## trigonal ordered ZnS₀.₅Te₀.₅ (P3m1, No. 156), [0001] axis strained uniaxially by +3%
HSE06 results
calculated band gap: 1.08 eV
experiment: unstrained ZnS0.5Te0.5 (alloy): band gap = 2.36 eV

## trigonal ordered BiSI₀.₂₅Cl₀.₇₅ (P3m1, No. 156)
r2SCAN+D3(BJ) results
highest zone-centre vibration of the computed cell: 263.8 cm⁻¹
energy of mixing from BiSCl and BiSI in the P3m1 structure: 4.225 meV/atom

## tetragonal BaCuSiGe₂ (I4mm, No. 107)
PET-OMat-S (machine-learned potential) results
bulk modulus: 64 GPa

## MgMnPt2 (Pmmm)
OFR2 results
net moment: 0.00 μB/atom

## rhombohedral Ca₂Rh₃Li (R3̄m, No. 166)
HSE06 results
remark: without LO-TO splitting
top optical phonon: 410 cm-1

## tetragonal AgAuCdGeTe₄ (I4̄, No. 82)
HSE06 results
mean electron mass: 0.04 m_e

## tetragonal ordered Sc₀.₅In₀.₂₅Al₀.₂₅N (P4mm, No. 99), (001)-plane biaxial strain: +0.75%
PBEsol results
volume: 11.0 Å³/atom

## triclinic ordered Mg₀.₅Cd₀.₅SiSb₁.₅P₀.₅ (P1, No. 1)
PBEsol results
hole mass (harmonic mean over directions): 0.176 m_e
shear modulus (Hill average): 23.82 GPa
Young's modulus (Hill average): 62.32 GPa
highest zone-centre vibration of the computed cell: 432.3 cm⁻¹
energy of mixing from MgCdSi2P4 and MgCdSi2Sb4 in the I-4 structure: 18.63 meV/atom
Poisson's ratio (Hill average): 0.308

## tetragonal Li₂AgAsS₄ (I4̄2m, No. 121)
optB88-vdW results
calculated smallest direct gap: 1.615 eV

## trigonal InGa₃Al₂P₆ (P3m1, No. 156)
OFR2 results
remark: doubtful
mean electron mass: 0.36 m_e

## tetragonal BaZn₂AgGe (I4mm, No. 107)
BLYP results
remark: doubtful: it includes the strain energy of another functional's geometry
energy of formation: -0.33 eV/atom

## tetragonal CsRbCdZrO₄ (I4̄, No. 82)
HSE06+BSE results
refractive index at 589 nm with excitons: 1.944

## rhombohedral WTa₂VC₃ (R3m, No. 160)
SevenNet-0 (machine-learned potential) results
energy of formation: -0.45 eV/atom

## tetragonal SiO₂ (I4₁/amd, No. 141), constrained to the GeO₂ lattice
r2SCAN results
remark: without LO-TO splitting
top optical phonon: 762 cm-1
experiment: unstrained SiO2 (P42/mnm): highest zone-centre phonon = 966.2 cm⁻¹ (Raman)

## InVO₄-V, (001)-plane biaxial strain: -1.5%
PBEsol results
volume: 10.8 Å³/atom
experiment: unstrained InVO4 (Cmcm): volume = 13.53 Å³/atom (diffraction)

## monoclinic Y₂Si₃N₆ (C2/m, No. 12)
SG4 results
mean electronic relative permittivity: 5.779
long-wavelength refractive index (mean over directions): 2.404